Simulation summary

Q: What does DFT (PBEsol) give for MnIn2O4 (Fd-3m) (remark: not the ground state; doubtful)?
A: The density of states within about 0.4 eV of the Fermi level is 0.039 states/eV per atom and the spin polarisation near the Fermi level is 75.90 %.

Task: estimate the r2SCAN meta-GGA result for a (0001)-cut slab of In (indium metal) (≈8 Å thick, In → Ag substitution at the outermost In sites).
Answer: work function 4.2 eV

Q: What does DFT (PBEsol) give for PdNiGe2 (Pmn21)?
A: The lattice constant a is 3.485 Å, the lattice constant b is 5.574 Å, the lattice constant c is 5.989 Å, the density is 8.859 g/cm³, the mean distance to the nearest neighbour is 2.405 Å and the shortest distance between two atoms is 2.399 Å.

Q: What does r2SCAN meta-GGA give for Cs12O2Br5Cl3 (R32)?
A: The formation energy is -1.9 eV/atom.

Q: What does r2SCAN meta-GGA give for a neutral gallium-on-scandium antisite defect (GaSc) (site 2 of 2) in GaInSc2O6 (Cm, monoclinic) (30-atom host supercell, chemical potentials taken from the elemental phases)?
A: The formation energy is 4.4 eV.

Experiment gives FeTe (P4/nmm) an ordered moment of 2 μB (for Fe).
Task: estimate the rev-vdW-DF2 result for PbO-type ferrous telluride.
Answer: density of states within about 0.2 eV of the Fermi level 0.723 states/eV per atom, mean Fermi velocity 2.891 10⁵ m/s, spin polarisation near the Fermi level 15.50 % and largest spin moment on one atom 1.981 μB

Task: estimate the DFT (PBEsol) result for the neutral oxygen vacancy (VO) (site 2 of 8) in Al3GaMg2O8 (Cm, monoclinic) (supercell of 28 atoms).
Answer: mean outward shift of the defect site's first shell of neighbours 0.022 Å and largest shift of a host atom 0.036 Å

Task: estimate the DFT (PBEsol) result for a (11-20)-oriented surface of VScNO (R3m, rhombohedral) (t_film = 4.5 Å) (remark: doubtful).
Answer: density of states within about 0.2 eV of the Fermi level 0.654 states/eV per atom

Q: What does r2SCAN meta-GGA give for the (11-20) surface of TiAlN2 (P3m1) (7.9 Å film)?
A: The density of states within about 0.2 eV of the Fermi level is 0.401 states/eV per atom.

Measurements on GeS2 (amorphous) find an optical gap of 3.07 eV (298 K, Tauc gap).
Task: estimate the PW91 result for germanium disulphide-II.
Answer: computed band gap 2.5 eV

Q: What does r2SCAN+D4 give for a 2D sheet of CdCl2 (cadmium dichloride) (R-3m, rhombohedral) (number of layers: 2)?
A: The ionization energy is 8.3 eV.

When bulk CdSe (sphalerite, F-43m) is measured, the band gap is 1.7 eV (300 K, direct).
Task: estimate the HSE06@PBE result for a (110)-oriented surface of zinc-blende cadmium(II) selenide (t_film = 11.0 Å).
Answer: computed band gap 1.9 eV

Experiment gives undoped HgTe (F-43m) a band gap of 0 eV (a semimetal, at an unstated temperature).
Q: What does r2SCAN meta-GGA give for a substitutional indium impurity at the mercury site (InHg) in cinnabar-type mercury(II) telluride (1 out of 12)?
A: The computed widest gap near the Fermi level is 0.563 eV and the computed gap between filled and empty levels is 0.000 eV.

Task: estimate the DFT-LDA result for the (11-20) surface of Ge3C (P3m1) (3.6 Å film).
Answer: mean distance to the nearest neighbour 1.992 Å, distance between the film's outermost nuclei 2.929 Å and shortest distance between two atoms 1.849 Å

Task: estimate the DFT-LDA result for the (010) surface of NaLiTi2O4 (C2/m) (4.4 Å film) (remark: doubtful: it includes the strain energy of another functional's geometry).
Answer: surface energy 1.8 J/m2

Task: estimate the PET-OMat-S (machine-learned potential) result for a substitutional silicon impurity at the antimony site (SiSb) in GaMg6Sb (Pmm2, orthorhombic) (1 out of 4).
Answer: substitution energy 0.5 eV

Q: What does DFT-LDA give for a substitutional mercury impurity at the gallium site (HgGa) in Al2GaN3 (Cmc21, orthorhombic) (1 out of 4) (remark: doubtful)?
A: The net spin moment of the cell is 0.382 μB and the largest spin moment on one atom is 0.057 μB.

Q: What does DFT (PBEsol) give for a sheet of ZrBr (R-3m) (2 layers) (remark: doubtful)?
A: The density of states within about 0.2 eV of the Fermi level is 0.203 states/eV per atom.

Q: What does HSE06 hybrid DFT give for the (110) surface of ThSiO4 (I41/amd) (12.6 Å film)?
A: The electron affinity is 2.2 eV.

Task: estimate the PW91 result for a neutral Si-on-Ge antisite in zinc-blende SiGe (F-43m) (32-atom cell, Si-rich) (remark: doubtful).
Answer: formation energy 0.0 eV

Experimentally, Al2O3 (phase not stated) has a mean surface energy of 0.905 J/m² (face).
Task: estimate the DFT-LDA result for a (11-20)-oriented surface of Al2O3 (aluminum(III) oxide) (R-3, rhombohedral) (t_film = 4.8 Å) (remark: doubtful: it includes the strain energy of another functional's geometry).
Answer: surface energy 2.1 J/m2

Q: What does DFT-LDA give for a (110)-cut slab of InSb (indium monoantimonide) (≈11 Å thick, Sb → As substitution at the outermost Sb sites)?
A: The mean distance to the nearest neighbour is 2.705 Å, the height between the outermost atoms is 9.197 Å and the distance from a replaced site to the nearest atom of the rest of the film is 2.629 Å.

Task: estimate the DFT (PBEsol) result for RuCuAl4 (P4/mmm).
Answer: volume 16 Å³/atom

Q: What does DFT (PBE) give for a substitutional molybdenum impurity at the titanium site (MoTi) in TiN (titanium(III) nitride) (I4/mmm, tetragonal) ((001)-oriented, in-plane biaxial strain of +2.25%, 1 of 16 sites doped)?
A: The lattice constant a is 3.071 Å, the lattice constant c is 4.219 Å, the mean distance from the doped site to its 6 nearest neighbours is 2.192 Å and the change in volume per atom is 0.192 %.

Task: estimate the DFT (PBEsol) result for a neutral Al-on-As antisite (site 1 of 3) in GaAl7As8 (C2/m) (32-atom cell).
Answer: density of states within about 0.4 eV of the Fermi level 0.270 states/eV per atom

Task: estimate the DFT (PBEsol) result for the neutral aluminum vacancy (VAl) (site 3 of 4) in BAlSbAs (P1, triclinic) (supercell of 48 atoms).
Answer: mean outward shift of the defect site's first shell of neighbours -0.327 Å and largest shift of a host atom 0.515 Å

Q: What does DFT-LDA give for PdPtSi2 (Pmc21, orthorhombic)?
A: The density of states within about 0.2 eV of the Fermi level is 0.247 states/eV per atom.

Q: What does PET-MAD-S 1.6 (machine-learned potential) give for the (010) surface of GeSi2N4 (P21/m) (5.9 Å film)?
A: The surface energy is 2.6 J/m2.

Q: What does DFT (PBE) give for MgZn3Cd2O6 (Cm)?
A: The energy of mixing from MgZn5O6 and MgCd5O6 in the Cm structure is 9.406 meV/atom.

Q: What does DFT (PBEsol) give for a neutral oxygen interstitial (O_i) in Ti4GeSi7 (C2, monoclinic) (supercell of 24 atoms)?
A: The density of states within about 0.4 eV of the Fermi level is 0.358 states/eV per atom.

Q: What does r2SCAN meta-GGA give for β-Ge3N4 (P63/m)?
A: The computed widest gap near the Fermi level is 2.232 eV and the computed gap between filled and empty levels is 2.232 eV.

Q: What does GFN1-xTB (tight binding) give for WMo2NbSe8 (Pmm2, orthorhombic)?
A: The volume is 19 Å³/atom.